DFT results

CaTiWO6 (space group P-31c) by DFT-r2SCAN -> r2SCAN gap without the coupling 3.77 eV
triclinic K3In(IO3)6 (space group P-1) by DFT-r2SCAN -> r2SCAN gap without the coupling 3.80 eV
monoclinic NaAlSi3O8 (space group Pc) by DFT-r2SCAN -> r2SCAN gap without the coupling 5.78 eV
orthorhombic LaScSe3 (lanthanum scandium selenide) (space group Pnma) by DFT-r2SCAN -> r2SCAN gap without the coupling 0.25 eV
orthorhombic Au2O(TeO3)2 (space group Pba2) by DFT-r2SCAN -> r2SCAN gap without the coupling 1.52 eV
trigonal PbCeTeO6 (space group P-31c) by DFT-r2SCAN -> r2SCAN gap without the coupling 1.50 eV
CaMgGeO4 olivine by DFT-r2SCAN -> r2SCAN gap without the coupling 4.45 eV
triclinic C9H9ClN4O (space group P-1) by DFT-r2SCAN -> r2SCAN gap without the coupling 3.65 eV
cubic TlBH4 (space group F-43m) by DFT-r2SCAN -> r2SCAN gap without the coupling 4.32 eV
triclinic C12H12N4O3 (space group P-1) by DFT-r2SCAN -> r2SCAN gap without the coupling 2.08 eV
PMCA Cu2ZnSnS4 by DFT-r2SCAN -> r2SCAN gap without the coupling 0.19 eV
triclinic C7H12Cl2O (space group P-1) by DFT-r2SCAN -> r2SCAN gap without the coupling 4.15 eV
CsTlGeSeS2 (space group C2/m) by DFT-r2SCAN -> r2SCAN gap without the coupling 2.01 eV
monoclinic Rb2SnTeS2 (space group C2/m) by DFT-r2SCAN -> r2SCAN gap without the coupling 1.99 eV
cubic Li5InCl8 (lithium indium chloride) (space group F-43m) by DFT-r2SCAN -> r2SCAN gap without the coupling 3.04 eV
Al5C3N (space group P63/mmc) by DFT-r2SCAN -> r2SCAN gap without the coupling 1.84 eV; vs experimental value: Al5C3N (alloy, P63/mmc): band gap = 2.2 eV
monoclinic K2Pt(CN)4Cl2 (space group P2_1/c) by DFT-r2SCAN -> r2SCAN gap without the coupling 2.85 eV
Fr4TlF5 (space group I4) by DFT-r2SCAN -> r2SCAN gap without the coupling 4.96 eV
RbBePO4 (space group Pna21) by DFT-r2SCAN -> r2SCAN gap without the coupling 5.96 eV
monoclinic C14H10ClNO2 (space group Cc) by DFT-r2SCAN -> r2SCAN gap without the coupling 3.02 eV
tetragonal Pt(NH3)4Cl2 (space group I4/mmm) by DFT-r2SCAN -> r2SCAN gap without the coupling 3.40 eV
tetragonal Tl4USe5 (thallium uranium selenide) (space group I4/m) by DFT-r2SCAN -> r2SCAN gap without the coupling 0.77 eV
beta-Si3N4 by DFT-r2SCAN -> r2SCAN gap without the coupling 4.99 eV; vs experimental value: Si3N4 (c (cubic), Fd-3m): band gap = 4.8 eV
Na2CeTeO6 (space group R-3) by DFT-r2SCAN -> r2SCAN gap without the coupling 2.27 eV
Cu2WO4 (space group P-1) by DFT-r2SCAN -> r2SCAN gap without the coupling 1.30 eV; vs experimental value: Cu2WO4 (P1): band gap = 1.97 eV (powder, diffuse reflectance)
hexagonal TlLuS2 (thallium lutetium sulfide) (space group P6_3/mmc) by DFT-r2SCAN -> r2SCAN gap without the coupling 1.39 eV
AgInSnSe4 (space group I-4) by DFT-r2SCAN -> r2SCAN gap without the coupling 1.10 eV; vs experimental value: AgInSnSe4 (tetragonal): band gap = 0.94 eV
monoclinic K3TlCl6 (potassium thallium chloride) (space group P2_1/c) by DFT-r2SCAN -> r2SCAN gap without the coupling 3.10 eV
cubic Rb2NaAlCl6 (rubidium sodium aluminum chloride) (space group Fm-3m) by DFT-r2SCAN -> r2SCAN gap without the coupling 5.05 eV
C14H8ClCrHgNO3 (space group P21) by DFT-r2SCAN -> r2SCAN gap without the coupling 2.50 eV
Cs2P3 (space group Fddd) by DFT-r2SCAN -> r2SCAN gap without the coupling 1.43 eV
orthorhombic RbK2LiCl4 (rubidium potassium lithium chloride) (space group Cmcm) by DFT-r2SCAN -> r2SCAN gap without the coupling 5.69 eV